First-principles data

BaZrTe$_3$ [Pnma] / PBEsol (remark: without LO-TO splitting) / maximum zone-center phonon frequency (no LO-TO splitting) 204 1/cm
wurtzite GaN [P6$_3$mc], +3% biaxial strain in the (11-20) plane / PBEsol (remark: without LO-TO splitting) / maximum zone-center phonon frequency (no LO-TO splitting) 633 1/cm [measured: unstrained GaN (P63mc): highest zone-centre phonon = 692 cm⁻¹ (300 K, inelastic x-ray scattering)]